DFT results

When BeSnAsP (space group Cc, monoclinic) is calculated with r2SCAN meta-GGA, the calculated bandgap is 1.01 eV. When AuTi15O32 (space group P-1) is calculated with r2SCANh, the calculated bandgap is 1.55 eV. We ran r2SCAN meta-GGA on the Ba-Rh-Pd compound Ba2RhPd (space group R-3m, rhombohedral) and found that its bulk modulus B is 15 GPa. We ran r2SCAN+rVV10 on CoSbTe2 (space group Immm, orthorhombic) and found that its mass density is 7.23 g/cm^3, its E_compound − E_competing phases is 142 meV atom⁻¹, its cohesive energy (E_coh) is 3.21 eV per atom and its D(EF) is 0.29 per eV per atom. When ordered Hg0.75Cd0.25S (space group I-42m, tetragonal) is calculated with the study of doping limits (r2SCAN+rVV10, against HSE06's band edges), the CBM energy minus n-type Fermi-level pinning energy is -0.76 eV, the p-type pinning energy relative to the VBM is -0.09 eV and the minimum of the electron and hole doping limits is -0.76 eV. We ran r2SCAN meta-GGA on the palladium gallium germanide Pd5Ga2Ge (space group Pbam, orthorhombic) and found that its modulus of rigidity (G) is 36 GPa and its modulus of elasticity in tension is 100 GPa. When KCu2BS3 (space group Pnma, orthorhombic) is calculated with HSE06+D3, the formation energy is -0.64 eV per atom. We ran r2SCAN meta-GGA on the strontium iridium beryllium boride SrIr2BeB (space group C2/c, monoclinic) and found that its calculated bandgap is 0.00 eV. We ran r2SCAN+rVV10 on Nb14C6NTe7Se7 (space group P3, trigonal) and found that its interlayer sliding barrier is 3.55 meV/Å² and its interlayer slip barrier (harder-to-shear interface if there are two) is 3.55 meV/Å². When the lithium indium carbide LiInC2 (space group R-3m, rhombohedral) is calculated with r2SCAN meta-GGA, the net magnetic moment μ is 0.00 μB/atom. We ran r2SCAN+rVV10 on Cs4NbAlAs4 (space group I222) and found that its mass density is 4.36 g/cm^3, its E_compound − E_competing phases is -12 meV atom⁻¹ and its cohesive energy (E_coh) is 3.31 eV per atom. When the potassium silver lead iodide K5AgPb3I12 (space group Pm, monoclinic) is calculated with HSEsol, the mass density is 4.15 g/cm^3. We ran HSE06 hybrid DFT on Rb2LiGe3As (space group P213, cubic) and found that its volume per atom is 30.1 Å³/atom. When the (101) facet of silver cadmium aluminum oxide AgCd2AlO4 (space group I-42m, tetragonal) is calculated with r2SCAN meta-GGA, the ionisation energy is 5.85 eV. We ran r2SCAN meta-GGA on the (20-1) surface of Tb2MoSi2 (space group C2/m) and found that its specific surface energy is 1.16 J m⁻². We ran r2SCAN meta-GGA on the zinc beryllium selenide ZnBe3Se4 (space group Pmn21, orthorhombic) and found that its volume per atom is 18.5 Å³/atom. When the lithium cobalt oxide Li2CoO2 (space group P-3m1, trigonal) is calculated with r2SCAN+U+rVV10, the formation energy is -1.70 eV per atom. We ran RPBE on the (10-10) surface of NiAs-type CoSb (space group P63/mmc) (slab: large) and found that its H adsorption energy (RPBE) is -0.47 eV, its S adsorption energy (RPBE) is -0.77 eV and its RPBE adsorption energy difference E_ads(H) − E_ads(S) is 0.30 eV. When the barium vanadium rhenium oxide BaVReO7 (space group P21, monoclinic) is calculated with r2SCAN meta-GGA, the bulk modulus B is 21 GPa. When the (100) facet of Cu2HgSiTe2S2 (space group C2, monoclinic) is calculated with r2SCAN meta-GGA, the ionisation energy is 4.82 eV. We ran r2SCAN meta-GGA on Sr2CoNbO6 (space group Fm-3m) and found that its mass density is 6.00 g/cm^3, its E_compound − E_competing phases is -17 meV atom⁻¹ and its cohesive energy (E_coh) is 5.92 eV per atom. When Ra2MgH2S2 (space group I4/mmm, tetragonal) is calculated with HSE06 hybrid DFT, the calculated min. direct gap is 3.83 eV, the calculated band gap in the presence of spin-orbit coupling is 3.50 eV, the mass density is 5.54 g/cm^3 and the E_compound − E_competing phases is 10 meV atom⁻¹. We ran r2SCAN meta-GGA on the Fe-Co-Rh-Pd compound Fe2CoRhPd (space group I4mm, tetragonal) and found that its mass density is 9.72 g/cm^3, its E_compound − E_competing phases is 59 meV atom⁻¹, its cohesive energy (E_coh) is 4.85 eV per atom and its D(EF) is 0.59 per eV per atom. When Zr2OsAl3 (space group P63/mmc) is calculated with r2SCAN meta-GGA, the mass density is 7.35 g/cm^3, the E_compound − E_competing phases is -57 meV atom⁻¹, the cohesive energy (E_coh) is 5.72 eV per atom and the D(EF) is 0.55 per eV per atom. When the Co-Pt compound CoPt (space group I41/amd, tetragonal) is calculated with r2SCAN meta-GGA, the volume per atom is 13.4 Å³/atom. In the lab, CoPt (P4/mmm) shows a volume of 13.34 Å³/atom (diffraction). We ran r2SCAN+rVV10 on the potassium copper vanadium selenide K2CuVSe4 (space group Fddd, orthorhombic) and found that its volume per atom is 26.9 Å³/atom. As measured, K2CuVSe4 (Fddd) has a volume of 27.39 Å³/atom (293 K, diffraction). We ran r2SCAN meta-GGA on the molybdenum carbide Mo35C4 (space group I4/mmm, tetragonal) and found that its mass density is 9.90 g/cm^3, its E_compound − E_competing phases is 75 meV atom⁻¹, its cohesive energy (E_coh) is 5.78 eV per atom and its D(EF) is 0.61 per eV per atom. We ran r2SCAN meta-GGA on a neutral missing Ni atom (v_Ni) in Ni-Pd compound Ni2Pd5 (space group I4/mmm, tetragonal) and found that its change in total supercell magnetisation on introducing a vacancy is -0.55 Bohr magnetons. We ran r2SCAN meta-GGA on the La-Fe-Pd compound La2FePd6 (space group Fm-3m, cubic) and found that its volume per atom is 19.0 Å³/atom. When the cesium cadmium aluminum arsenide CsCdAl2As3 (space group Ama2, orthorhombic) is calculated with r2SCAN+rVV10, the modulus of rigidity (G) is 22 GPa and the modulus of elasticity in tension is 57 GPa. When MgAlBO4 (space group Pnma, orthorhombic) is calculated with r2SCAN meta-GGA, the volume per atom is 8.6 Å³/atom. In the lab, it shows a volume of 8.66 Å³/atom (diffraction). When Cd3SF4 (space group R-3m, rhombohedral) is calculated with HSE06 hybrid DFT, the calculated bandgap is 2.15 eV.